DFT-r2SCAN predicts that Tl₇Te₅ [C2/m, No. 12] has an atomic volume of 36.9 Å^3/atom.
DFT-r2SCAN gives Mg₂PtO₄ [Imma, No. 74] an atomic volume of 11.1 Å^3/atom.
DFT-r2SCAN predicts that Er₄Ni₃Ga [Pmm2, No. 25] has an atomic volume of 19.9 Å^3/atom.
DFT-r2SCAN predicts that PrGa₄ [Imma, No. 74] has an atomic volume of 20.0 Å^3/atom.
DFT-r2SCAN gives dicalcium uranate [C2/c, No. 15] an atomic volume of 15.2 Å^3/atom.
DFT-r2SCAN gives Tl2In17 [R-3m] an atomic volume of 28.1 Å^3/atom.
DFT-r2SCAN predicts that CaCoN [P4₂/mmc, No. 131] has an atomic volume of 14.9 Å^3/atom.
DFT-r2SCAN predicts that HfTaRe [Imma] has an atomic volume of 18.4 Å^3/atom.
r²SCAN+rVV10 predicts that Y₆Se₂S₃ [C2/m, No. 12] has an atomic volume of 23.5 Å^3/atom.
DFT-r2SCAN gives corundum-type Mg4Ta2O9 [P-3c1] an atomic volume of 10.8 Å^3/atom. Measurements on it find a volume of 10.82 Å³/atom (diffraction).
DFT-r2SCAN predicts that PbAuO₂ [P-1, No. 2] has an atomic volume of 17.3 Å^3/atom.
DFT-r2SCAN predicts that LaNi₂Ge₂ [I4/mmm, No. 139] has an atomic volume of 17.3 Å^3/atom.
DFT-r2SCAN gives AuGa [Pnma, No. 62] an atomic volume of 17.7 Å^3/atom. When AuGa (Pnma) is measured, the volume is 17.14 Å³/atom (diffraction).
DFT-r2SCAN predicts that Sm₅Ir₂Tl [I4/mcm, No. 140] has an atomic volume of 26.9 Å^3/atom.
DFT-r2SCAN predicts that MgCo2Mn2O8 [Imm2] has an atomic volume of 10.1 Å^3/atom.
r²SCANh predicts that MgBe2N2 [P-3m1] has an atomic volume of 7.5 Å^3/atom. Measurements on MgBe2N2 (P-3m1) find a volume of 7.70 Å³/atom (diffraction).